Calculated properties

formula & space group & theory & volume [Å³/atom] & measured \\
\hline
Li2IrIn & F-43m & r2SCAN meta-GGA & 15.3 & Li2IrIn (Fm-3m): volume 17.01 Å³/atom (diffraction) \\
TiNb2Ni9 & Pmmn & r2SCAN meta-GGA & 11.8 & - \\
K$_{2}$ZnSn & Cmcm & r2SCAN meta-GGA & 35.5 & - \\
NaGeO(AsO4) & C2/c & r2SCANh & 11.0 & - \\
NO$_{3}$Br & Pnma & r2SCAN+rVV10 & 16.6 & - \\
PbBiO$_{2}$I & Cmcm & r2SCAN+rVV10 & 22.2 & - \\
Zr$_{2}$CAs & P6$_{3}$/mmc & r2SCAN meta-GGA & 16.5 & - \\
YNi5 & P6/mmm & r2SCAN+rVV10 & 13.1 & volume 13.58 Å³/atom (diffraction) \\
Y$_{2}$Ni$_{2}$In & P4/mbm & r2SCAN meta-GGA & 19.9 & - \\
Na2Hf(OH)6 & R-3 & r2SCAN+rVV10 & 9.4 & volume 9.84 Å³/atom (diffraction) \\
TaRuSi & Ima2 & r2SCAN meta-GGA & 14.5 & - \\
α-CsPbCl$_{3}$ & - & r2SCAN+rVV10 & 35.6 & volume 35.22 Å³/atom (diffraction) \\
MnFe$_{2}$Co & P4/mmm & r2SCAN meta-GGA & 11.9 & - \\
LiOsBrF5 & P4/n & r2SCAN meta-GGA & 16.9 & - \\
NbOCl$_{2}$ & C2 & r2SCAN+rVV10 & 20.1 & - \\
WOF$_{3}$ & Immm & r2SCAN+rVV10 & 12.2 & - \\